First-principles data

Within PET-OMAD-S (machine-learned potential), YCo2Ge2 in No. 139 is found to have a mean atomic volume of 15 A^3/atom. Within PET-OMAD-S (machine-learned potential), half-Heusler TiRhSb in F-43m is found to have a longitudinal sound velocity vl (polycrystalline) of 5.019 km s⁻¹, a vt (polycrystal) of 2.529 km s⁻¹ and a θD^el of 318.6 K. Within mBJ, MgAgAs-type LuPtSb is found to have a calculated minimum vertical band gap of 0.253 eV. Within GGA-PBEsol, NbMo in P21/m is found to have a calculated bandgap energy of 0.0 eV. AuCu3-type LaTl3 was studied in r²SCAN, where its DOS within ~0.2 eV of EF equals 0.534 states/eV per atom. Experiment gives MgB2 (P6/mmm) a plasma energy of 6.3 eV (roughly, along c, from the spectral weight below 1.7 eV, at room temperature, by ellipsometry and reflectivity, on a single crystal). hexagonal magnesium diboride (under biaxial strain of -2.4% in the (11-20) plane, other dimensions fixed) was studied in GGA-PBEsol, where its DOS within ~0.2 eV of EF equals 0.227 states/eV per atom, its average band velocity magnitude at EF equals 8.592 10⁵ m/s, its Drude ħω_p (rms average over x, y and z) equals 7.370 eV, its (ρλ)_avg over directions equals 8.482 10⁻¹⁶ Ω m², its strain energy Es equals 13.88 meV atom⁻¹ and its ⟨σ∥⟩ (tension positive) equals -10.42 GPa. Within RPBE, NiAs-type nickel monotelluride in No. 194 (remark: doubtful) is found to have an average band velocity magnitude at EF of 4.530 10⁵ m/s. C15 YIr2 in No. 227 was studied in GGA-PBE, where its DOS within ~0.2 eV of EF equals 0.609 states/eV per atom. Within GGA-PBEsol, zinc-blende aluminum monophosphide is found to have a mean atomic volume of 21 A^3/atom. When ZnSe (F-43m) is measured, the formation enthalpy is -170.3 kJ/mol. zinc-blende ZnSe in No. 216 was studied in r²SCAN+rVV10 (remark: doubtful: it includes the strain energy of another functional's geometry), where its heat of formation equals -0.8 eV atom⁻¹. When YPd2Sn (Fm-3m) is measured, the volume is 18.96 Å³/atom (diffraction). Within optB88-vdW, YPd2Sn in No. 225 is found to have a mean atomic volume of 20 A^3/atom. Within GGA-PBEsol, Al2Ir in P4/mmm is found to have a heat of formation of -0.6 eV atom⁻¹. As measured, BP (F-43m) has a band gap of 2.0 eV (adamantine, 300 K). zinc-blende BP in F-43m was studied in GW (G0W0 from PBE), where its calculated bandgap energy equals 2.0 eV. Ca2NH (dicalcium nitride hydride) in No. 166 was studied in GGA-PBEsol, where its theoretical density equals 2.539 g/cm³, its ⟨dNN⟩ equals 2.443 angstrom, its unit-cell edge length a equals 3.528 angstrom, its lattice parameter c equals 17.32 angstrom and its Ca-site bond length averaged over the 6 nearest neighbours equals 2.502 angstrom. Zr2HfCN2 in No. 139 (at the lattice parameters of Ti2HfCN2) was studied in GGA-PBEsol, where its phonon contribution to the basal-plane electrical resistivity at 300 K equals 8.048 μΩ cm, its ρph(300 K) along c equals 7.451 μΩ cm, its electron-phonon coupling parameter equals 0.431 and its electron mean free path at 300 K equals 12.01 nm. Experiment gives unstrained BN (F-43m) a volume of 5.91 Å³/atom (diffraction). Within SevenNet-0+D3(BJ) (machine-learned potential), c-boron nitride (-4.5% isotropic strain within the (001) plane) is found to have a mean atomic volume of 6 A^3/atom. TiWRuAl in No. 216 was studied in LDA, where its heat of formation equals -0.2 eV atom⁻¹. Within PET-OMAD-S (machine-learned potential), SnSiC2 in No. 115 is found to have a shear modulus (VRH average) of 99.75 GPa, an E_VRH of 250.2 GPa, an ω_max(Γ) of the simulation cell of 715.2 cm^-1, a mixing enthalpy with respect to F-43m SiC and F-43m SnC of 106.7 meV atom⁻¹, a Poisson's ratio from the Hill-averaged bulk and shear moduli of 0.254 and a longitudinal sound velocity vl (polycrystalline) of 7.414 km s⁻¹. In the lab, unstrained ZnS (F-43m) shows a density of 4080 kg/m³ (polycrystal, standard CVD). In the lab, unstrained ZnS (sphalerite 3C, F-43m) shows a = 5.4 Å (cubic cell). Within GGA-PBEsol, zinc-blende ZnS (ε_[111] = -0.8%, uniaxial) is found to have a unit-cell edge length a of 5.348 angstrom, a theoretical density of 4.232 g/cm³, a ⟨dNN⟩ of 2.312 angstrom, a distance from sulfur to the closest atom in its first coordination shell of 2.312 angstrom, a d_max from S to its first coordination shell of 2.317 angstrom and an average transverse strain of 0.201 %. As measured, ScRu (Pm-3m) has a density of 7.4 g/cm³ (B2) and a = 3.203 Å (diffraction). Within GGA-PBEsol, B2 ScRu in Pm-3m is found to have a theoretical density of 7.635 g/cm³, a ⟨dNN⟩ of 2.743 angstrom, a unit-cell edge length a of 3.167 angstrom and a Sc-site bond length averaged over the 8 nearest neighbours of 2.743 angstrom. Sr3CaO4 in No. 221 was studied in PBE+D3 (remark: doubtful: it includes the strain energy of another functional's geometry), where its heat of formation equals -2.8 eV atom⁻¹. B2 ruthenium monoaluminide in No. 221 was studied in PET-OMat-S (machine-learned potential) (remark: without LO-TO splitting), where its highest Γ-point phonon frequency equals 305 cm^-1. Within GGA-PBE, Al2PAs in No. 156 (-1.2% isotropic strain within the (11-20) plane) is found to have an electron effective mass of 0.33 m0. Experimentally, BaAlGeH (P3m1) at ambient pressure has a highest zone-centre phonon of 1250 cm⁻¹ (powder, infrared and inelastic neutron scattering). Within PET-MAD-S 1.6 (machine-learned potential), BaAlGeH in P3m1 (at 4 GPa) (remark: without LO-TO splitting) is found to have a highest Γ-point phonon frequency of 1349 cm^-1. Within PBE+D3(BJ), brucite MgH2O2 in No. 164 ([11-20]–[1-100] shear strain: +3.6%) is found to have a calculated bandgap energy of 4.4 eV. Within PET-OMat-S (machine-learned potential), Ti2MoCN2 in No. 107 is found to have a compression modulus of 274 GPa. K2O6BrCl in No. 160 was studied in PBE0, where its calculated bandgap energy equals 6.6 eV. GaB2N2P in P3m1 was studied in LDA, where its orientationally averaged effective hole mass (harmonic average) equals 0.380 m0. Within CHGNet 0.3.0+D3(BJ) (machine-learned potential), BeTe (beryllium telluride) in No. 216 (+1% [111] uniaxial strain, lateral dimensions fixed) is found to have a strain energy Es of 1.473 meV atom⁻¹ and a uniaxial stress (tension positive) of 1.672 GPa. In the lab, unstrained C (Fd-3m) shows a volume of 5.67 Å³/atom (293 K, diffraction). C in Fd-3m (-0.8% uniaxial strain along [001]) was studied in PET-OMAD-S (machine-learned potential), where its mean atomic volume equals 6 A^3/atom. In the lab, unstrained PbSe (rocksalt, Fm-3m) shows a smallest direct gap of 0.29 eV (300 K). Within GGA-PBEsol, rock-salt lead monoselenide in No. 225 (+3.6% [001] uniaxial strain, lateral dimensions fixed) is found to have a calculated minimum vertical band gap of 0.258 eV. Within RPBE+D3, MgZn2O3 in No. 119 (ε_[001] = +3%, uniaxial) is found to have a mean atomic volume of 12 A^3/atom.